First-principles data

HfZr2SiO8 in I-4 (at 10 GPa) was studied in WC, where its hole mass (harmonic mean over directions) equals 2.005 m_e. hexagonal AgAl in P6̄m2, no. 187 (-1.6% equibiaxial strain in (0001)) was studied in EAM (force field) (remark: doubtful: it relaxed to a cell whose proportions differ from the given one's by over 8%), where its volume equals 16.5 Å³/atom. When unstrained AgAl (R-3m) is measured, the volume is 17.18 Å³/atom (diffraction). monoclinic Ge₄STeSe₂ in Pm, no. 6 ((001) in-plane biaxial strain of -1.5%, no out-of-plane cell relaxation) was studied in GGA-PBEsol, where its calculated band gap equals 0.56 eV. hexagonal BiP (bismuth phosphide) in P6̄m2, no. 187 was studied in MACE-MPA-0 (machine-learned potential), where its energy relative to the R3m structure equals 137.7 meV/atom. rhombohedral Sc₂GaAlO₆ in R3, no. 146 (shear strain of +2.25% between the [0001] and [11̄00] directions) was studied in GGA-PBEsol, where its energy relative to the unstrained cell equals 1.564 meV/atom and its shear stress equals 2.148 GPa. Within PW91, trigonal NiTeSe in P3m1, no. 156 (+2% [0001] uniaxial strain, lateral dimensions fixed) is found to have a density of states within about 0.2 eV of the Fermi level of 0.484 states/eV per atom, a mean Fermi velocity of 5.126 10⁵ m/s, an energy relative to the unstrained cell of 1.069 meV/atom and a uniaxial stress, positive in tension of 0.932 GPa. Within HSE06@PBE, tetragonal Sr₂ZrSnO₆ in P4/mmm, no. 123 is found to have a calculated smallest direct gap of 4.405 eV. Within LAK, monoclinic Y₄AlGaN₆ in Cm, no. 8 (lattice fixed to that of In₄AlGaN₆) (remark: doubtful) is found to have a hole mass (harmonic mean over directions) of 2.045 m_e. Within DFT-LDA, hexagonal ZrFe₆Ge₆ in P6/mmm, no. 191 is found to have a density of states within about 0.4 eV of the Fermi level of 1.027 states/eV per atom, a spin polarisation near the Fermi level of -34.46 % and a largest spin moment on one atom of 1.427 μB. Measurements on it find an ordered moment of 1.96 μB (for Fe, 2 K, powder neutron diffraction). CsKSnCl6 in P4/nmm was studied in DFT-LDA (remark: doubtful: it includes the strain energy of another functional's geometry), where its energy relative to the F-43m order equals -4.237 meV/atom. orthorhombic BeCd₂HgTe₄ in Pmm2, no. 25 was studied in GLLB-SC, where its calculated smallest direct gap equals 1.295 eV. Within GFN1-xTB (tight binding), orthorhombic HfTi₃O₈ in C222, no. 21 (-3% equibiaxial strain in (001)) (remark: doubtful) is found to have a mean electron effective mass of 1.12 m_e. HgTe in P3221 was studied in PET-OMat-S+D3(BJ) (machine-learned potential), where its lowest optical phonon at the zone centre (negative if imaginary) equals 27.43 cm⁻¹. Within GGA-PBEsol, Ca2ZnN2 in I4/mmm (+1.6% biaxial strain in the (001) plane) is found to have a lowest optical phonon at the zone centre (negative if imaginary) of 152.8 cm⁻¹. tetragonal Ge₃Si in P4̄m2, no. 115 ((100) in-plane biaxial strain of -3%, no out-of-plane cell relaxation) was studied in rVV10 (remark: without LO-TO splitting), where its highest zone-center phonon frequency equals 404 cm-1. A sheet of MoTe4Br (+2% uniaxial strain in its plane, at right angles to a shortest lattice vector) was studied in GGA-PBEsol, where its transverse strain in the plane equals -0.037 %. Within GGA-PBE, Ga3AlN4 in P3m1 is found to have a mean electron effective mass of 0.18 m_e. Within GGA-PBEsol, hexagonal Ca₃TiCAs₂ in P6̄m2, no. 187 is found to have a volume of 22.3 Å³/atom. Within rev-vdW-DF2, orthorhombic SbBN₂ in Cmm2, no. 35 is found to have a density of states within about 0.4 eV of the Fermi level of 0.353 states/eV per atom. Within rigid-ion Morse (force field), monoclinic ZnSnO₃ (zinc metastannate) in C2/m, no. 12 (uniaxial strain ∥ [001]: -3%) is found to have a volume of 12.0 Å³/atom. hexagonal ScN (scandium nitride) in P6₃/mmc, no. 194 was studied in GGA-PBEsol, where its volume equals 13.1 Å³/atom. Measurements on ScN (Fm-3m) find a volume of 11.39 Å³/atom (diffraction). Within GGA-PBEsol, tetragonal YNi₂Si₂ in I4/mmm, no. 139 is found to have a volume of 14.6 Å³/atom. Experimentally, YNi2Si2 (I4/mmm) has a volume of 14.97 Å³/atom (diffraction). NiAgCu2 in P2 was studied in r²SCAN (remark: doubtful: it includes the strain energy of another functional's geometry), where its formation energy equals 0.18 eV/atom. Within HSE, tetragonal TiNbO₄ in P4̄m2, no. 115 (pressurized to 6 GPa) is found to have a net magnetic moment of 0.17 μB/atom. Within GGA-PBEsol, triclinic HfTa₂Nb₂C₅ in P1̄, no. 2 (C2/m site ordering) is found to have a density of states within about 0.4 eV of the Fermi level of 0.316 states/eV per atom and an energy relative to the Cm order of 0.091 meV/atom. rutile tantalum dioxide was studied in r²SCAN (remark: doubtful), where its density equals 10.07 g/cm³ and its mean distance from the Ta site to its 6 nearest neighbours equals 2.052 Å. In experiments on it, the density is 10 g/cm³ (tetragonal, 298 K). alpha-ThSi2-type lanthanum disilicide in I4₁/amd, no. 141 (shear strain of +6.75% between the [110] and [001] directions) was studied in WC, where its density of states within about 0.2 eV of the Fermi level equals 0.476 states/eV per atom. Within MACE-MPA-0+D3(BJ) (machine-learned potential), hexagonal MoWS₂Te₂ in P6̄m2, no. 187 (+0.75% equibiaxial strain in (0001)) is found to have a lowest optical phonon at the zone centre (negative if imaginary) of 15.68 cm⁻¹. monoclinic Ag₂ZnC₄N₄S₄ in C2/c, no. 15 (uniaxial strain ∥ [100]: +1.5%) was studied in GGA-PBE, where its calculated smallest direct gap equals 3.178 eV. monoclinic NiAu in C2/m, no. 12 (-2% equibiaxial strain in (100)) was studied in GGA-PBEsol (remark: doubtful), where its energy relative to the unstrained cell equals 10.90 meV/atom. 3C-SiC in F-43m was studied in revPBE, where its calculated band gap equals 1.38 eV. As measured, SiC (F-43m) has a band gap of 2.2 eV (3C, 298 K). Within rVV10, trigonal WMoSTe₃ in P3m1, no. 156 is found to have a volume of 24.3 Å³/atom.